DFT results

| crystal | symmetry | system | functional | result | measured |
|---|---|---|---|---|---|
| trigonal Ba$_3$Bi$_2$ | P$\bar{3}$m1, No. 164 | - | PBEsol, harmonic | lowest Γ-point optical phonon frequency (PBEsol, negative if imaginary) 49 cm⁻¹; GGA-PBEsol frequency of the top Gamma-point phonon excluding the LO shift 96 cm⁻¹; minimum phonon wavenumber over wave vectors that double the unit cell (DFT-PBEsol, negative when imaginary) 24 cm⁻¹; PBEsol frequency of the most unstable phonon mode (negative, or 0 if no mode is unstable) 0 cm⁻¹; upper edge of the PBEsol phonon spectrum 104 cm⁻¹; average phonon frequency (PBEsol) 65 cm⁻¹ | - |
| monoclinic Lu$_4$O$_5$S | C2/c, No. 15 | - | GW (G0W0 from r2SCAN) | computed E$_{gap}$ 5.70 eV | - |
| monoclinic IrTeI | C2/m, No. 12 | - | r2SCAN+rVV10 | formation enthalpy -0.22 eV per atom | - |
| rhombohedral FeNi$_5$ | R32, No. 155 | - | r2SCAN | atomic volume 10.7 Å3/atom | - |
| tetragonal KInO$_2$ | I$\bar{4}$2d, No. 122 | - | r2SCAN | mass density 4.32 g/cm3; E$_{compound}$ − E$_{competing}$ phases 107 meV per atom; cohesive energy (E$_{coh}$) 3.94 eV per atom | - |
| monoclinic OsAsTe | P2$_1$/c, No. 14 | - | r2SCAN | mass density 10.82 g/cm3; E$_{compound}$ − E$_{competing}$ phases -60 meV per atom; cohesive energy (E$_{coh}$) 4.69 eV per atom | density 10.99 g/cm³ (arsenopyrite type, 298 K, X-ray density) |
| orthorhombic Ba$_2$Fe$_4$AsP$_3$ | Amm2, No. 38 | - | r2SCAN | net magnetic moment μ 0.00 Bohr magnetons per atom | - |
| tetragonal CuAl$_2$AsN$_4$ | I$\bar{4}$, No. 82 | - | r2SCANh | atomic volume 10.6 Å3/atom | - |
| tetragonal KBiPd$_2$O$_4$ | P4/mmm, No. 123 | - | HSE06 | formation enthalpy -0.80 eV per atom | - |
| M-type LuTaO$_4$ | - | gap: HSE06, wavelength: 589, thickness: 500 | r2SCAN with independent particles and HSE06's gap | high-frequency dielectric constant ε$_∞$ in the independent-particle approximation 4.27 | LuTaO4 (M'-type fergusonite, P2/a, P2/c): electronic permittivity 4.18 (ceramic, 300 K, infrared reflectivity fit) |
| tetragonal Re$_{11}$Pd$_2$Al$_7$ | P4/mmm, No. 123 | - | PBE | E$_{compound}$ − E$_{competing}$ phases 37 meV per atom | - |
| PbO | P4/nmm | - | r2SCAN | atomic volume 21.2 Å3/atom | volume 19.64 Å³/atom (diffraction) |
| monoclinic Eu$_2$ScSbO$_6$ | C2/m, No. 12 | - | r2SCAN | maximum local magnetic moment 6.74 μB; magnetisation μ$_{0M}$ 1.26 T; energy advantage of parallel spin alignment over the best alternative arrangement 3 meV per magnetic atom | - |
| CaF6Si | R-3 | - | PBE | mass density 2.45 g/cm3; E$_{compound}$ − E$_{competing}$ phases -47 meV per atom; cohesive energy (E$_{coh}$) 5.16 eV per atom | CaF6Si (phase not stated): density 2.662 g/cm³ (290.7 K) |
| tetragonal Sc$_2$AlGe$_2$ | P4/mbm, No. 127 | - | PBE | mass density 4.72 g/cm3; E$_{compound}$ − E$_{competing}$ phases 13 meV per atom; cohesive energy (E$_{coh}$) 4.50 eV per atom; density of states at the Fermi energy 0.41 per eV per atom | - |
| tetragonal Ni$_2$MnF$_6$ | P4$_2$/mnm, No. 136 | - | PBE+U | mass density 4.22 g/cm3 | - |
| NbVC2 | R-3m | - | PBE | atomic volume 10.2 Å3/atom | - |
| Cs$_2$AgBiCl$_6$ double perovskite | Fm$\bar{3}$m, No. 225 | - | HSE06 | net magnetic moment μ 0.00 Bohr magnetons per atom | - |
| ramsdellite-type TiO$_2$ | - | - | r2SCAN+rVV10 | net magnetic moment μ 0.00 Bohr magnetons per atom | - |
| hexagonal YH$_3$ | P6$_3$, No. 173 | - | r2SCAN | mass density 3.99 g/cm3; E$_{compound}$ − E$_{competing}$ phases -73 meV per atom; cohesive energy (E$_{coh}$) 3.50 eV per atom | YH3 (hexagonal close-packed): density 3.946 g/cm³ (X-ray density) |
| Ni2MnGa | I4/mmm | - | r2SCAN | net magnetic moment μ 1.18 Bohr magnetons per atom | Ni2MnGa (L21, Fm-3m): saturation moment per atom 1.04 μB (spontaneous magnetisation at 4.2 or 5 K) |
| triclinic TaNbO$_5$ | P$\bar{1}$, No. 2 | - | PBE | formation enthalpy -2.73 eV per atom | - |
| Sc2MnGa8 | P4/mmm | - | r2SCAN | atomic volume 16.7 Å3/atom | - |
| orthorhombic NaPt$_2$B$_2$ | Fddd, No. 70 | - | r2SCAN | mass density 9.70 g/cm3; E$_{compound}$ − E$_{competing}$ phases 48 meV per atom; cohesive energy (E$_{coh}$) 5.30 eV per atom; density of states at the Fermi energy 0.27 per eV per atom | - |
| MnTe | P-3m1 | - | r2SCAN+rVV10 | formation enthalpy -0.54 eV per atom | MnTe (P63/mmc): formation enthalpy -0.5633 eV/atom (powder, 298 K, EMF with liquid electrolyte) |
| Ag3FeCl6 | P21/c | - | r2SCAN+rVV10 | computed E$_g$^dir 0.68 eV | - |
| tetragonal Ca$_3$CuO$_2$F$_4$ | P4/mmm, No. 123 | - | r2SCAN | maximum local magnetic moment 0.48 μB; magnetisation μ$_{0M}$ 0.00 T; energy advantage of parallel spin alignment over the best alternative arrangement -42 meV per magnetic atom | - |
| triclinic BiB$_2$O$_3$F$_3$ | P1, No. 1 | - | HSE06 | formation enthalpy -2.41 eV per atom | - |
| trigonal Pb$_3$NbS$_6$ | P$\bar{3}$1c, No. 163 | - | r2SCAN | formation enthalpy -0.66 eV per atom | - |
| Cs2Rb5K2Br9 | Amm2 | - | r2SCAN+rVV10 | net magnetic moment μ 0.00 Bohr magnetons per atom | - |
| monoclinic LaBiIrO$_6$ | Pc, No. 7 | - | r2SCAN | net magnetic moment μ 0.00 Bohr magnetons per atom | - |
| trigonal Bi$_2$HgTe$_3$ | P$\bar{3}$m1, No. 164 | - | r2SCAN+rVV10 | formation enthalpy -0.20 eV per atom | - |